[PBE0] Na₃AgO₃ in P4₂/mnm: calculated electronic band gap = 3.84 eV
[GW (G0W0 from LDA)] tetragonal lead titanate: calculated electronic band gap = 3.20 eV
[SCAN] NaNb₄O₅F in P4/mmm, biaxially strained by -2% in the (001) plane: calculated electronic band gap = 0.00 eV
[HSEsol] ordered CdSe₀.₄Te₀.₆ in I-4m2: calculated electronic band gap = 1.28 eV; vs measured: CdSe0.4Te0.6 (alloy): band gap = 1.32 eV (minimum of gap versus composition)
[DFT (PBEsol)] Co₅Mo₃ in R32, constrained to the W₅Mo₃ lattice: calculated electronic band gap = 0.00 eV
[HSE06 hybrid DFT] wurtzite indium nitride: calculated electronic band gap = 0.51 eV; vs measured: band gap = 0.7 eV (approximate)
[SCAN] LiNb₂AgO₆ in R32: calculated electronic band gap = 1.59 eV
[LDA (VWN)] CoPtPdMn in Pmmm (remark: not the ground state): calculated electronic band gap = 0.00 eV
[HSE03] M'-type yttrium tantalate: calculated electronic band gap = 5.39 eV; vs measured: optical gap = 5.1 eV (at an unstated temperature, from absorption and luminescence, on a powder)
[HSEsol] wurtzite zinc selenide: calculated electronic band gap = 2.43 eV; vs measured: band gap = 2.8 eV (wurtzite)
[HSEsol] RbLiO in P6₃/mmc: calculated electronic band gap = 4.12 eV
[HSE06 hybrid DFT] fluorite titanium dioxide in Fm-3m: calculated electronic band gap = 2.63 eV; vs measured: TiO2 (phase not stated): band gap = 3.0 eV (bulk)
[HSE06 hybrid DFT] ordered HgSe₀.₅Te₀.₅ in P3m1, constrained to the Cd₂SeTe lattice: calculated electronic band gap = 0.00 eV
[LDA (VWN)] GeBi₂Sb₂Te₇ in P-3m1, biaxially strained by +3% in the (0001) plane (remark: doubtful: the gap is so narrow that the bands may be crossed or inverted): calculated electronic band gap = 0.13 eV
[r2SCAN meta-GGA] Ga₂PCl in Pmn2₁: calculated electronic band gap = 0.36 eV
[PW91] InGaPSb in Pmm2: calculated electronic band gap = 0.00 eV
[HSE06 hybrid DFT] SrCdOsO₄ in I4mm: calculated electronic band gap = 0.00 eV
[DFT (PBE)] Li₂H₂OS in Pm: calculated electronic band gap = 3.44 eV
[r2SCAN+rVV10] Sn₃Ge₅S₃Se₅, nanosheet: calculated electronic band gap = 1.03 eV
[GFN1-xTB (tight binding)] ordered Ge₀.₁₂₅Si₀.₈₇₅ in R3m, uniaxial ε_[0001] = +3%, ε⊥ = 0: calculated electronic band gap = 0.25 eV
[DFT (PBE)] MnPbF6 in P4/mmm, on the lattice of HgPbF6: calculated electronic band gap = 0.00 eV
[DFT (PBE)] chalcopyrite silver indium telluride (remark: doubtful: the gap is so narrow that the bands may be crossed or inverted): calculated electronic band gap = 0.05 eV; vs measured: band gap = 0.99 eV (300 K, indirect, absorption)
[PBE0@PBE] ordered Ga₀.₅Al₁.₅O₃ in R3: calculated electronic band gap = 7.41 eV; vs measured: Ga0.5Al1.5O3 (alloy, R-3c): band gap = 7.88 eV (film, XPS energy-loss onset)
[DFT (PBEsol)] ordered In₀.₄Sc₀.₆N in C2/m, constrained to the Y₂Sc₃N₅ lattice: calculated electronic band gap = 1.51 eV